{"formula": "CsAgF₂", "sg": "P3₁21, no. 152", "xc": "r²SCAN", "volume [Å^3/atom]": 23}
{"formula": "Ba₂SrHf₂SnO₉", "sg": "P-3m1, no. 164", "xc": "DD-r²SCANH with spin-orbit coupling", "calculated energy gap [eV]": 7.0}
{"formula": "BaCuScSe₃", "sg": "Cmcm, no. 63", "xc": "DD-r²SCANH with spin-orbit coupling", "difference between the lowest direct and fundamental band gaps (E_dir − Eg) in DD-r2SCANH [eV]": 0.28}
{"formula": "calcium ferrite-type strontium samarium oxide", "xc": "HSE", "remark": "4f levels left out", "calculated energy gap [eV]": 5.0}
{"formula": "D022 NbPd₃", "sg": "I4/mmm, no. 139", "xc": "GGA-PBE", "enthalpy of formation [eV per atom]": -0.4}
{"formula": "strontium nitride hydride", "sg": "R-3m, no. 166", "xc": "r²SCAN+rVV10", "calculated energy gap [eV]": 2.1}
{"formula": "Pd₄Au₃Hg", "sg": "Im-3m, no. 229", "xc": "r²SCAN", "net spin moment [μB/atom]": 0.0}
{"formula": "KSc2InS4", "sg": "R-3m", "xc": "r²SCAN+rVV10", "density ρ [g/cc]": 3.43, "cohesive energy per atom [eV per atom]": 4.81}
{"formula": "TiV2O7", "sg": "C2", "xc": "r²SCAN", "volume [Å^3/atom]": 19}
{"formula": "NiCo3Fe2O8", "sg": "C2/m", "xc": "r²SCAN", "largest site-resolved magnetic moment [μB]": 3.52, "saturation magnetic polarisation Js [T]": 0.43, "magnetic energy difference ΔE = E_other − EFM (lowest-energy other order) [meV per magnetic atom]": -145}
{"formula": "VP₂O₇", "sg": "P2₁, no. 4", "xc": "r²SCAN+U", "volume [Å^3/atom]": 13, "expt.": "volume = 12.38 Å³/atom (diffraction)"}
{"formula": "NpRu2Al", "sg": "Fm-3m", "xc": "r²SCAN", "largest site-resolved magnetic moment [μB]": 3.04, "saturation magnetic polarisation Js [T]": 0.50, "Fermi-level spin polarization magnitude [%]": 26, "magnetic energy difference ΔE = E_other − EFM (lowest-energy other order) [meV per magnetic atom]": 185}
{"formula": "Mg3MnO4", "sg": "Pm-3m", "xc": "r²SCAN", "largest site-resolved magnetic moment [μB]": 4.08, "saturation magnetic polarisation Js [T]": 0.00, "magnetic energy difference ΔE = E_other − EFM (lowest-energy other order) [meV per magnetic atom]": -119}
{"formula": "PbAu₂S₂", "sg": "C2/c, no. 15", "xc": "optB86b-vdW", "volume [Å^3/atom]": 24}
{"formula": "Er₂O₂(CN₂)", "sg": "P-3m1, no. 164", "xc": "r²SCAN", "enthalpy of formation [eV per atom]": -2.4}
{"formula": "TiTeI", "sg": "R3m, no. 160", "xc": "r²SCAN+rVV10", "enthalpy of formation [eV per atom]": -0.9}
{"formula": "Pb₃Br₂ClF₃", "sg": "Cmme, no. 67", "case": "NSP calculation", "xc": "r²SCAN", "density ρ [g/cc]": 7.38, "cohesive energy per atom [eV per atom]": 3.59}
{"formula": "Mn₂AlTi₃O₈", "sg": "R-3m, no. 166", "xc": "r²SCAN", "net spin moment [μB/atom]": 0.5}
{"formula": "ordered Cs₀.₇₅Li₀.₂₅Pb", "sg": "Cmcm, no. 63", "xc": "HSE", "calculated lowest direct bandgap [eV]": 0.89}
{"formula": "Ti₂RuAl", "sg": "Fm-3m, no. 225", "xc": "r²SCAN", "net spin moment [μB/atom]": 0.0}
{"formula": "Ho₅In₃", "sg": "I422, no. 97", "xc": "r²SCAN", "enthalpy of formation [eV per atom]": -0.5}
{"formula": "Rb₃TlF₆", "sg": "I4/mmm, no. 139", "xc": "PBE0", "calculated energy gap [eV]": 5.9}
{"formula": "zinc silicate-I", "xc": "r²SCAN", "enthalpy of formation [eV per atom]": -2.3, "expt.": "formation enthalpy = -1636.7 kJ/mol (298 K)"}
{"formula": "stannite Cu2HgSnSe4", "sg": "I-42m", "xc": "r²SCAN", "density ρ [g/cc]": 6.41, "signed distance to the hull of all other phases (positive above) [meV/atom]": -1, "cohesive energy per atom [eV per atom]": 3.04, "N(EF) [per eV per atom]": 0.01, "expt.": "density = 6.45 g/cm³ (tetragonal, experimental density)"}